DFT results

According to r²SCAN, Mo5Ag (C2/m) has an electronic DOS in a window of about ±0.4 eV centered on the Fermi energy of 0.633 states/eV per atom.
According to r²SCAN, a neutral palladium-site vacancy (V$_{Pd}$) in Nb$_{3}$Pd (Pm$\bar{3}$n) (32-atom simulation cell) has an electronic DOS in a window of about ±0.4 eV centered on the Fermi energy of 1.048 states/eV per atom.
At the HSE06+D3(BJ) level, CuRuBr$_{6}$ (C2/m) shows a calculated E$_{g}$ of 1.14 eV.
According to PBEsol, Ni substituting for Pt in La2Pt2Pd4B (I4/mmm) (1 in 8) has an energy of substitution of 1.19 eV.
At the LDA level, the TaW$_{3}$ (100) surface (Immm) (9.5 Å thick film) shows a work function of 3.80 eV.
According to LDA+U, vanadium-site tungsten (W$_{V}$) in Mg$_{3}$V$_{2}$O$_{8}$ (Cmce) (site fraction 1/4) has a net spin magnetic moment per cell of 1 μ_B and a maximum site-projected spin moment of 0.931 μ_B.
According to r²SCAN+SOC, a neutral tantalum-site vacancy (V$_{Ta}$) (next to 6 P) in TaNb$_{2}$AsP$_{2}$ (Imm2) (48-atom cell, μ$_{i}$ = μ$_{i}$(pure element)) (remark: doubtful: it includes the strain energy of another functional's geometry) has a ΔE$_{f}$ of 4.63 eV.
At the r²SCAN level, the Rh$_{3}$Cu (11$\bar{2}$0) surface (R$\bar{3}$m) (13.3 Å thick film) shows an electronic DOS in a window of about ±0.2 eV centered on the Fermi energy of 1.308 states/eV per atom.
At the PBEsol level, ScMnGe (I4/mmm) shows a cell parameter a of 3.783 Å, a unit cell dimension c of 13.39 Å, a density of 5.981 g/cc, a nearest-neighbor distance averaged over all atoms of 2.570 Å and a minimum interatomic distance of 2.487 Å.
According to SCAN, a neutral arsenic-on-sulfur antisite defect (As$_{S}$) (next to 2 As and 1 In) in a sheet of InAsS$_{3}$ (20-atom simulation cell) (remark: doubtful) has a work function of 5.86 eV.
At the r²SCAN+rVV10 level, the Cs$_{2}$NaMnH$_{6}$ (11$\bar{2}$0) surface (P$\bar{3}$m1) (12.4 Å thick film) shows a surface energy σ of 0.32 J m⁻².
At the r²SCAN level, Ta$_{6}$W$_{5}$Mo (Immm) shows an electronic DOS in a window of about ±0.4 eV centered on the Fermi energy of 0.755 states/eV per atom, a modulus of rigidity (Hill average) of 66.70 GPa, a VRH Young's modulus of 184.0 GPa, a Poisson's ratio (Hill) of 0.380, a longitudinal sound speed in the polycrystalline material of 4.452 km/s and a shear sound speed (polycrystalline) of 1.961 km/s.
At the LDA level, Zr$_{2}$Ni$_{2}$In (Cmmm) shows an electronic DOS in a window of about ±0.2 eV centered on the Fermi energy of 0.733 states/eV per atom.
At the r²SCAN level, CoAg$_{2}$Cu$_{3}$ (P$\bar{3}$m1) shows a cell parameter a of 2.676 Å, a unit cell dimension c of 13.06 Å, a density of 9.539 g/cc, a nearest-neighbor distance averaged over all atoms of 2.602 Å and a minimum interatomic distance of 2.528 Å.
According to HSE06, the (101) surface of Fe3B2 (P4/mbm) (3.8 Å film) has a total magnetic moment per atom of 1.62 μB/atom.
According to LDA, InGaZnO$_{4}$ (Cmcm) has a calculated largest gap near E$_{F}$ of 0.901 eV and a calculated energy gap between occupied and unoccupied states of 0.901 eV. In experiments on InGaZnO4 (R-3m), the band gap is 3.27 eV (powder, optical gap).
At the r²SCAN+SOC level, the (311) surface plane of damiaoite (PtIn$_{2}$) (7.7 Å thick film) shows an electronic DOS in a window of about ±0.2 eV centered on the Fermi energy of 0.497 states/eV per atom.
According to HSE03, a (100)-oriented slab of ScAgGa (thickness ≈ 9 Å, indexed as {11-20} in the underlying hexagonal cell, Mg substituted for the outermost Ag) has a work function of 4.09 eV.
According to LDA, BaAu$_{2}$BiSb (P4/nmm) has a cell volume per atom of 26.7 Å³ per atom.
According to TM, the BaCa$_{3}$Ge$_{2}$ (110) surface (Pmc2$_{1}$) (8.6 Å thick film) has a conduction band minimum below the vacuum level of 2.25 eV.
At the r²SCAN level, the YNbSi (100) surface (P4/nmm) (7.9 Å thick film) shows a surface energy σ of 1.85 J m⁻².
According to PBEsol, the Pd$_{2}$CuAl$_{3}$ (11$\bar{2}$0) surface (P$\bar{3}$m1) (4.3 Å thick film) has an electronic DOS in a window of about ±0.2 eV centered on the Fermi energy of 0.337 states/eV per atom.
According to HSE12s+SOC, a (11$\bar{2}$0)-oriented slab of TiTaZnC (ca. 9 Å thick, in the ordered crystal's own setting, outermost Ti sites occupied by Zr) has a work function of 2.93 eV.
At the LDA level, I at the Te position (site 1 of 4) in WTiMo2Te8 (P-6m2) (1 in 24) shows an electronic DOS in a window of about ±0.4 eV centered on the Fermi energy of 0.404 states/eV per atom.
At the HSE06 level, the Zn$_{3}$S$_{2}$Te (100) surface (Imm2) (9.9 Å thick film) shows a calculated E$_{g}$ of 3.12 eV.
According to rVV10, a sheet of ZrSnS2Te2 (Pm) (1 layer) has an electronic DOS in a window of about ±0.2 eV centered on the Fermi energy of 0.288 states/eV per atom.
At the r²SCAN level, Mg$_{4}$Sn$_{3}$GeN$_{8}$ (P1) shows a cell volume per atom of 13.3 Å³ per atom.
At the r²SCAN+SOC level, MgGa$_{2}$GeN$_{4}$ (I$\bar{4}$2m) shows a conduction-band effective mass of 0.21 mₑ.
At the r²SCAN+rVV10 level, indium-site palladium (Pd$_{In}$) in antiperovskite Sc$_{3}$InN (Pm$\bar{3}$m) (25% Pd doping) shows an electronic DOS in a window of about ±0.4 eV centered on the Fermi energy of 0.449 states/eV per atom.
According to r²SCAN, a neutral chromium-on-zinc antisite defect (Cr$_{Zn}$) in CrCo$_{2}$Zn$_{2}$ (I4/mmm) (25-atom simulation cell) (remark: doubtful) has an electron spin polarization in an energy window around E$_{F}$ of 25.93 % and a maximum site-projected spin moment of 3.224 μ_B.
At the r²SCAN level, the (11-20) surface of CaYPt4In2 (P-6m2) (11.3 Å film) shows a nearest-neighbor distance averaged over all atoms of 2.772 Å, a distance between the top and bottom atomic planes of the slab of 9.341 Å and a minimum interatomic distance of 2.689 Å.
At the PBEsol level, the MnGa$_{12}$ (001) surface (Im$\bar{3}$) (11.2 Å thick film) shows an electronic DOS in a window of about ±0.2 eV centered on the Fermi energy of 0.457 states/eV per atom, an electron spin polarization in an energy window around E$_{F}$ of -20.17 % and a maximum site-projected spin moment of 2.519 μ_B.